Calculated properties

compound	symmetry	case	experimental value	functional	remark	result
monoclinic ordered Al0.75Ga0.25O	C2, #5	ε_biax = -1% in the (001) plane	-	r²SCAN	-	hole effective mass (harmonic mean over directions) 1.101 m₀; median optical transition energy 7.541 eV; E_strain 2.878 meV/atom; mean biaxial stress (tension positive) -3.381 GPa
tetragonal CH4N2Se	P-421m, #113	-	-	LDA	-	calculated band gap 3.2 eV
Nb5Au2	I4/mmm	-	-	r²SCAN	-	volume per atom 18 A^3/atom
orthorhombic Co3Pt5	Cmmm, #65	nonmagnetic calculation	-	r²SCAN	-	electronic density of states near the Fermi level (within about 0.4 eV) 1.915 states/eV per atom
tetragonal AuPd2Tl	P42/mmc, #131	at p = 4 GPa	-	r²SCAN	-	electronic density of states near the Fermi level (within about 0.4 eV) 0.340 states/eV per atom
trigonal Cd3Mg3Se4Te2	P3m1, #156	-	-	r2SCANh	-	calculated minimum direct band gap 1.573 eV
cubic Nb3Se	Pm-3n, #223	-	-	r²SCAN	-	electronic density of states near the Fermi level (within about 0.2 eV) 0.544 states/eV per atom
HfIr5Al4	P4/mmm	+1.5% uniaxial strain along [001]	-	r²SCAN	-	electronic density of states near the Fermi level (within about 0.2 eV) 0.179 states/eV per atom; E_strain 2.910 meV/atom; uniaxial stress σ (positive in tension) 4.355 GPa
α-Fe	-	-	bulk modulus 172 GPa (polycrystal, 298 K)	PBEsol	-	B_0 227 GPa
tetragonal AlAuSe2	I-42d, #122	-	-	LDA	doubtful: the gap is so narrow that the bands may be inverted	hole effective mass (harmonic mean over directions) 0.106 m₀
hexagonal Cl2HY	P63/mmc, #194	ε_[1-100] = +1%, uniaxial	-	rMGGAC	-	hole effective mass (harmonic mean over directions) 1.924 m₀
C10H18Br2N4S2Sn	P-1	-1.2% uniaxial strain along [010]	unstrained C10H18Br2N4S2Sn (P-1): volume 11.75 Å³/atom (293 K, diffraction)	r2SCAN+D3(BJ)	-	volume per atom 11 A^3/atom
C3H5AuClN	P21/m	at 8 GPa	-	r2SCAN+D3(BJ)	-	hole effective mass (harmonic mean over directions) 1.534 m₀
tetragonal AlMo2Ti3	P4/mmm, #123	at p = 8 GPa	-	PBEsol	-	electronic density of states near the Fermi level (within about 0.2 eV) 0.997 states/eV per atom
rhombohedral Cl6GeSr	R-3m, #166	-	-	r²SCAN	doubtful	lattice parameter a 10.30 Å
rhombohedral AuF6Rb	R-3, #148	ε_biax = +0.5% in the (0001) plane	-	SevenNet-0 (machine-learned potential)	-	volume per atom 18 A^3/atom
BeCP2	I-42d	-	-	LDA	-	volume per atom 18 A^3/atom
orthorhombic CuPt4Ta3	Pmmm, #47	-	-	MACE-MPA-0 (machine-learned potential)	without LO-TO splitting	ω_max(Γ) 164 cm⁻¹
monoclinic ordered AgAl0.5Ga0.5Te2	Pc, #7	-	-	GAM	-	volume per atom 34 A^3/atom
NiAg6	R-3m	-	-	PET-OMat-S (machine-learned potential)	-	volume per atom 17 A^3/atom
monoclinic Al5As5InSb	Cm, #8	-	-	MACE-MPA-0 (machine-learned potential)	-	volume per atom 25 A^3/atom
orthorhombic CO2	Pbcn, #60	at p = 2 GPa	-	HSE06+D3	doubtful	hole effective mass (harmonic mean over directions) 2.569 m₀
monoclinic Ag10AuPt	Cm, #8	ε_[010] = +1.6%, uniaxial	-	TM	-	calculated band gap 0.0 eV
trigonal Fe2Si	P-3m1, #164	ε_[0001] = -0.8%, uniaxial	-	PBEsol	-	mean transverse strain ε_trans 0.183 %